First-principles data

We ran PBE on ordered In1.5Ga0.5O3 in R32 (R32 order with 38% unlike pairs) and found that its volume is 12 Å³/atom.
We ran PBEsol on AlBN2 in P-4m2 (-1% biaxial strain in the (110) plane) and found that its strain along the (110) plane normal is 0.926 %.
We ran SevenNet-l3i5 (machine-learned potential) on LaNaO6Zr2 in P4/mmm and found that its stiffness matrix element C44 is 48.12 GPa, its Poisson's ratio (Voigt–Reuss–Hill average) is 0.310, its longitudinal sound speed in the polycrystalline material is 6.988 km/s, its polycrystalline transverse sound velocity is 3.663 km/s and its Debye characteristic temperature from elastic data is 501.7 K.
When BaCaO6Ti2 in P4/mmm (+1.5% biaxial strain in the (001) plane) is calculated with PBEsol, the volume is 12 Å³/atom.
When B1 NY is calculated with B3LYP, the calculated band gap is 1.6 eV. As measured, it has a band gap of 1.5 eV.
When AlRu2Ta in P4/mmm is calculated with PBE, the lowest zone-center optical phonon frequency (negative if imaginary) is 133.4 cm⁻¹.
We ran PBE+D3(BJ) on AsLaTe in Pnma (remark: doubtful: the gap is so narrow that the bands may be crossed or inverted) and found that its calculated direct band gap is 0.106 eV.
When Mg4HfSnSi2N8 in P1 is calculated with PBEsol (remark: doubtful), the hole effective mass (harmonic mean over directions) is 2.693 m_e.
We ran PBE on a sheet of InGaSSe and found that its calculated direct band gap is 1.448 eV.
When GeN4Sn2 in P21/m is calculated with PET-OMAD-S+D3(BJ) (machine-learned potential), the enthalpy of formation is 0.0 eV per atom.
When ordered GeTe0.5S0.5 in P4/mmm is calculated with rev-vdW-DF2, the volume is 24 Å³/atom.
We ran PBEsol on Mg2O6SiTi in R3 and found that its total (electronic + ionic) dielectric constant is 14.
When MoW2 in P-3m1 (+0.75% biaxial strain in the (0001) plane) is calculated with PET-MAD-S 1.6 (machine-learned potential), the energy relative to the unstrained structure is 2.165 meV/atom and the average in-plane normal stress (+ tensile, − compressive) is 2.908 GPa.
We ran PBE on fluorite-type PtSn2 in Fm-3m and found that its volume is 23 Å³/atom. As measured, it has a volume of 22.19 Å³/atom (diffraction).
We ran GW (G₀W₀@PBE) on cubic AlF3 and found that its calculated direct band gap is 13.34 eV. Measurements on AlF3 (R-3c) find a band gap of 11.0 eV (approximate value).
We ran r2SCAN on GdHgMgPt in F-43m (on the lattice of GdPtHgCd) and found that its near-Fermi-level density of states (DOS, window half-width ≈ 0.2 eV) is 0.565 states/eV per atom, its mean Fermi velocity ⟨v_F⟩ is 7.208 10⁵ m/s, its spin polarisation near the Fermi level is -0.78 % and its highest spin moment of any atom is 7.095 μB.
When Li5V2O6 in Cc is calculated with PBE+U, the unit-cell edge length a is 5.103 Å, the cell length b is 9.158 Å, the c-axis length is 10.43 Å and the ∠(a, c) of the conventional cell is 90.60 °.
When Cl2NaTl in P4/mmm is calculated with WC, the electron band mass is 0.53 m_e.
When ordered SnS0.25Se0.75 in Pm (+2% uniaxial strain along [001], other dimensions held) is calculated with rev-vdW-DF2 (remark: doubtful), the hole effective mass (harmonic mean over directions) is 0.380 m_e.
We ran PET-OMAD-S (machine-learned potential) on PbSi in P63mc and found that its ΔE relative to I-4m2 is -48.48 meV/atom.
We ran MACE-MPA-0 (machine-learned potential) on CsO12Os4Rb in I-4m2 (remark: doubtful) and found that its incompressibility is 117 GPa.
We ran HSEsol on Sr3HfTi2O9 in P4/mmm (at 7.5 GPa) and found that its calculated band gap is 3.3 eV.
We ran HSE06 on Sb4S3Se3 in Pm and found that its calculated band gap is 1.4 eV. In the lab, Sb4S3Se3 (alloy, Pnma) shows a band gap of 1.33 eV (nanostructure, optical absorption).
We ran PBEsol on AlO3Y in Imma (+1% biaxial strain in the (001) plane) and found that its calculated band gap is 4.4 eV.
We ran rev-vdW-DF2 on Ge6Si5Sn in Cm (+1% uniaxial strain along [010], other dimensions held) and found that its hole effective mass (harmonic mean over directions) is 0.120 m_e.
We ran PBEsol on CoFe2Pd5 in P4/mmm (+0.75% biaxial strain in the (100) plane) and found that its magnetic moment per atom is 1.2 μB per atom.
When NbO5Ta in Pm is calculated with PBEsol (remark: doubtful), the electron band mass is 0.51 m_e.
When O6RuSnSr2 in I4/m (-1.2% uniaxial strain along [100]) is calculated with MACE-MPA-0 (machine-learned potential) (remark: not the ground state), the volume is 13 Å³/atom.
We ran r2SCAN on chalcopyrite InLiTe2 in I-42d and found that its Debye characteristic temperature from elastic data is 163.9 K.
When Cs2YAgCl6 in Fm-3m is calculated with PBEsol, the calculated direct band gap is 4.046 eV.
When MgO is calculated with WC, the enthalpy of formation is -2.9 eV per atom. When it is measured, the formation enthalpy is -601.7 kJ/mol (NaCl type, 298 K).
We ran PBE on B4CCo10Te in I422 (-3% biaxial strain in the (001) plane) and found that its magnetic moment per atom is 0.1 μB per atom.